| crystal | symmetry | system | method | result | experiment |
|---|---|---|---|---|---|
| Na2LiSb | F-43m | - | DFT-r2SCAN | calculated lowest direct band-gap energy E<sub>dir</sub> 1.688 eV | - |
| Ga3AlP2As2 | R3m | +3% biaxial strain in the (11-20) plane | GFN1-xTB (tight binding) | cell volume per atom 24 Å³ per atom | - |
| Al<sub>4</sub>AsP<sub>2</sub>Sb | Pmm2 | P = 0.5 GPa | DFT-PBEsol | cell volume per atom 23 Å³ per atom | - |
| MgHg3S4 | P3m1 | +4.5% shear strain between [1-100] and [0001] | DFT-PBEsol | energy relative to the unstrained structure 2.110 meV per atom; shear component of the stress tensor 0.613 GPa | - |
| CoPd<sub>3</sub> | P4/mmm | biaxially strained by -1% in the (001) plane | PBEsol+SOC | electronic DOS in a window of about ±0.2 eV centered on the Fermi energy 1.042 states/eV per atom; largest atomic spin magnetic moment 1.989 μ_B; max. abs. orbital moment on a single atom 0.100 μ_B | unstrained CoPd3 (alloy, Fm-3m): ordered moment 2 μB (for Co, neutron diffuse scattering) |
| La2Pd2O5 | P42/m | +1.5% shear strain between [001] and [110] | r2SCAN50+SOC | calculated bandgap energy 6.6 eV | - |
| ScSe<sub>2</sub>Zn | P4/mmm | - | DFT-PBEsol | θ<sub>D</sub>^el 292.9 K | - |
| 2H-Se<sub>2</sub>W | - | - | rVV10 | cell volume per atom 21 Å³ per atom | volume 20.15 Å³/atom (diffraction) |